CdZnSSe [P3m1, No. 156], biaxially strained by +0.5% in the (0001) plane; HSE06@PBE; calculated smallest direct gap: 1.994 eV; vs experimental value: Cd0.5Zn0.5S0.5Se0.5 (wurtzite, P63mc): band gap 2.43 eV (film, 300 K, optical transmission)